How well do first-principles methods describe TlZrF5 (P21/c)?

### Volume
| source | value | notes |
|---|---|---|
| r2SCAN | 14.99 Å³/atom | calculated |
| r²SCAN+rVV10 | 14.59 Å³/atom | calculated |
| experiment | 15.10 Å³/atom | diffraction |

### Density
| source | value | notes |
|---|---|---|
| r²SCAN+rVV10 | 6.35 g/cm³ | calculated |
| r2SCAN | 6.18 g/cm³ | calculated |
| experiment | 6.12 g/cm³ | single crystal |